We ran AM05 on SrAl2SnO6 [I-42m] (remark: doubtful: it includes the strain energy of another functional's geometry) and found that its formation energy is -2.46 eV per atom. When TiMoCu [F-43m] is calculated with r²SCAN, the magnetic moment is 1.00 μB per atom. When Hg5S2Se2Te [R3m] is calculated with Stillinger-Weber (force field) (remark: without LO-TO splitting), the highest zone-center phonon is 336 cm⁻¹. We ran r²SCAN on LiSbVO4 [P4322] and found that its largest spin moment on one atom is 0.990 μB. We ran GGA-PBE on alpha-niobium subcarbide [Pnma] and found that its density of states within about 0.4 eV of the Fermi level is 0.441 states/eV per atom. When LiAgO [F-43m] is calculated with GGA-PBE, the density is 5.491 g/cm³, the mean distance to the nearest neighbour is 2.342 Å, the lattice constant a is 5.409 Å and the shortest distance from Ag to another atom is 2.342 Å. We ran HSE06 on ZrTiI8 [C2] and found that its calculated band gap is 1.96 eV. When LiIn [Fd-3m] is calculated with r²SCAN, the lowest optical phonon at the zone centre (negative if imaginary) is 134.4 cm⁻¹. When caesium aluminate [Fd-3m] is calculated with rSCAN, the calculated smallest direct gap is 5.371 eV. When aluminium selenide [R3] ((0001) plane strained biaxially by +0.75%) is calculated with GGA-PBEsol, the calculated band gap is 1.01 eV. In the lab, unstrained Al2Se3 (wurtzite, P63mc) shows a band gap of 3.1 eV (298 K). We ran GGA-PBEsol on a sheet of TaMoTe4 and found that its density of states within about 0.2 eV of the Fermi level is 0.717 states/eV per atom. When GeHfO3 [Amm2] is calculated with GGA-PBE, the volume is 14.1 Å³ per atom. We ran r²SCAN on a sheet of AlIn4GaTe3Se3 (+1.5% equibiaxial in-plane strain) (remark: doubtful) and found that its electron affinity is 4.00 eV. We ran r²SCAN on KSrNbTaO6 [F-43m] and found that its volume is 13.0 Å³ per atom. We ran PBE+D3 on NaBiTeSe [P3m1] (ordered, space group P3m1, 67% unlike pairs) and found that its energy relative to the P3m1 order with 33% unlike pairs is -11.55 meV/atom. We ran r²SCAN on HfTiN2 [P4/mmm] and found that its density of states within about 0.2 eV of the Fermi level is 0.397 states/eV per atom and its mean Fermi velocity is 7.640 10⁵ m/s. We ran rev-vdW-DF2 on GeBi2Ga2Te7 [P-3m1] (in the GeBi2Sb2Te7 lattice) and found that its density of states within about 0.4 eV of the Fermi level is 0.334 states/eV per atom. We ran PBE+D3(BJ) on In2Ga2SSe3 [P3m1] ((0001) plane strained biaxially by +2.4%) and found that its lattice constant a is 3.943 Å, its lattice constant c is 16.02 Å, its density is 4.913 g/cm³, its mean distance to the nearest neighbour is 2.556 Å, its shortest distance from S to its first shell of neighbours is 2.451 Å and its longest distance from S to its first shell of neighbours is 2.451 Å. We ran PET-OMat-S (machine-learned potential) on BaBiO2Cl [Cmcm] (-1% biaxial strain in the (001) plane) and found that its volume is 22.8 Å³ per atom. When MgNiFe4O8 [R3m] ([11-20], [0001] shear strain component = +3.38%) is calculated with GGA-PBE, the mean distance to the nearest neighbour is 1.951 Å, the shortest distance from O to its first shell of neighbours is 1.894 Å and the longest distance from O to its first shell of neighbours is 2.119 Å. We ran GGA-PBE on γ-CsPbI3 [Pnma] and found that its calculated band gap is 2.52 eV. We ran MACE-MPA-0 (machine-learned potential) on Cu4MgSn [P-6m2] (at a pressure of 10 GPa) and found that its volume is 13.6 Å³ per atom. When CsHSO4 [P21/c] is calculated with GGA-PBEsol, the lattice constant a is 8.176 Å, the lattice constant b is 5.786 Å, the lattice constant c is 11.02 Å, the density is 3.373 g/cm³, the mean distance to the nearest neighbour is 1.570 Å and the β of the conventional cell is 119.7 °. Measurements on it find a = 8.214, b = 5.809, c = 10.984 Å (296 K, X-ray diffraction, on the paper's own axes) and a density of 3.352 g/cm³ (289 K). We ran PET-OMat-S (machine-learned potential) on LaNiIn2 [Cmmm] and found that its shear modulus (Hill average) is 26.49 GPa, its Young's modulus (Hill average) is 70.40 GPa, its Poisson's ratio (Hill average) is 0.329, its longitudinal speed of sound in a polycrystal is 3.754 km/s, its transverse speed of sound in a polycrystal is 1.896 km/s and its elastic Debye temperature is 219.2 K.